formula, space group, case, measured, method, remark, result
Cu2 In1 Pd1, P4/mmm, -, -, SCAN, -, E_form -0.21 eV/atom
NbPdGa, P-6m2, -, -, HSE06 hybrid DFT, -, min. optical phonon freq. at Γ (imag. as negative) 84.28 cm^-1
C1 Hf1 N1 V1, P4/nmm, -, -, BEEF-vdW, -, electronic density of states near the Fermi level (within about 0.2 eV) 0.452 states/eV per atom
alpha-Ga4GeO8, C2/m, -, -, r2SCAN meta-GGA, -, E_form -2.02 eV/atom
Ge1 Si1, P3m1, at p = 3 GPa, -, r2SCAN meta-GGA, -, min. optical phonon freq. at Γ (imag. as negative) 61.19 cm^-1
Sb2 Se2 Te1, R-3m, "[0001] axis strained by -3%, remaining dimensions unchanged", -, HSE06+D3(BJ), -, calculated band gap 0.38 eV
Hf1 Zr3, Pmm2, -, -, SOGGA, -, E_form 0.00 eV/atom
Al1 F6 Sc1, Fm-3m, constrained to the YAlF6 lattice, -, DFT (PBEsol), without LO-TO splitting, highest optical phonon frequency at Γ 549 cm^-1
RuB2, Pmmn, -, volume = 8.97 Å³/atom (diffraction), HSE06 hybrid DFT, -, mean atomic volume 8.8 Å3/atom
Fe1 Si2, P4/mmm, +2% [001] uniaxial strain, -, HSE06 hybrid DFT, without LO-TO splitting, highest optical phonon frequency at Γ 544 cm^-1
ScRuNiGa, F-43m, on the lattice of ScRuNiAl, -, GAM, -, electronic density of states near the Fermi level (within about 0.2 eV) 0.321 states/eV per atom; mean Fermi speed 3.631 10⁵ m/s; highest spin magnetic moment among all atomic sites 0.000 μB
MgSc2Zr, P4/mmm, -, -, SCAN, -, E_form -0.05 eV/atom
Ge3 Si5, R3m, -0.8% [0001] uniaxial strain, -, DFT (PBEsol), -, total energy per atom referenced to zero strain 0.694 meV atom⁻¹; longitudinal stress in uniaxial tension (+) or compression (−) -1.327 GPa
Y2AsBi, P4/nmm, -, -, DFT (PBEsol), -, mean atomic volume 30.6 Å3/atom
Sb2 Te1 Zn1, R3m, -, -, SevenNet-0+D3(BJ) (machine-learned potential), -, E_form -0.08 eV/atom
Ca2 Fe1 O3, P-3m1, -, -, TASK, -, magnetization M 0.67 μB per atom
Cd1 S1 Se2 Te1 Zn3, Amm2, -, -, HSE06 hybrid DFT, -, calculated band gap 0.95 eV
LaWF6, Fm-3m, -, -, DFT (PBEsol), -, νH 0.383
Si1 Ta1 Zr1, P-62m, -, -, HSE12s, -, electronic density of states near the Fermi level (within about 0.2 eV) 0.814 states/eV per atom
F3 Sb1, Ama2, -, -, PET-OMAD-S+D3(BJ) (machine-learned potential), without LO-TO splitting, highest optical phonon frequency at Γ 536 cm^-1
CaYPd6Au4, Immm, -, -, MS-PBEl, -, mean atomic volume 18.6 Å3/atom
Ga1 In1 Se2, P3m1, "[11-20], [0001] shear strain component = +1.5%", -, r²SCAN+rVV10, -, calculated minimum direct band gap 0.877 eV
K3 Po2 Rb1, P-4m2, -, -, HSE06 hybrid DFT, -, calculated band gap 2.25 eV
EuFCl, P4/nmm, -, -, PET-OMat-S (machine-learned potential), -, min. optical phonon freq. at Γ (imag. as negative) 73.22 cm^-1
Al3 As2 In1 P2, Cm, -, -, PET-OMAD-S (machine-learned potential), -, mean atomic volume 22.8 Å3/atom
IrSnTe, P21/c, -3% biaxial strain in the (001) plane, -, r2SCAN meta-GGA, without LO-TO splitting, highest optical phonon frequency at Γ 239 cm^-1
rhombohedral BN, -, -, "BN (P63/mmc): thermal conductivity = 3.3 W/(m K) (along c, 295 K, thermoreflectance)", rev-vdW-DF2, doubtful, c-axis lattice thermal conductivity at 300 K 7.310 W m⁻¹ K⁻¹
Ca1 Cl6 Cs1 Sb1, P312, -, -, PET-OMat-S (machine-learned potential), -, single-crystal elastic constant C44 4.74 GPa; νH 0.340; polycrystalline longitudinal elastic wave velocity vl 2.647 km/s; aggregate shear-wave velocity VS 1.304 km/s; Debye temperature from elastic constants 129.8 K
Ni2CuAl, P4/mmm, -, -, DFT (PBEsol), -, single-crystal elastic constant C33 233.4 GPa; single-crystal elastic constant C44 141.9 GPa; νH 0.297; polycrystalline longitudinal elastic wave velocity vl 6.272 km/s; aggregate shear-wave velocity VS 3.370 km/s; Debye temperature from elastic constants 501.3 K
Hf1 Ru2 Si1, P4/mmm, -, -, HSE06 hybrid DFT, doubtful: it includes the strain energy of another functional's geometry, enthalpy of mixing ΔH_mix from the Pm-3m end members RuSi and RuHf -27.46 meV atom⁻¹
Pd4 Ti1, I4/m, -, -, LAK, doubtful: it includes the strain energy of another functional's geometry, E_form -0.36 eV/atom
Bi2 O7 Sc2 Sr1, R32, -, -, r²SCAN+D3(BJ), -, "min. optical phonon freq. at Γ (imag. as negative) -48.74 cm^-1; direction-averaged optical dielectric constant 3.638; n_avg (long-wavelength limit, mean over directions) 1.907; optical anisotropy Δn (ne − no) -0.132"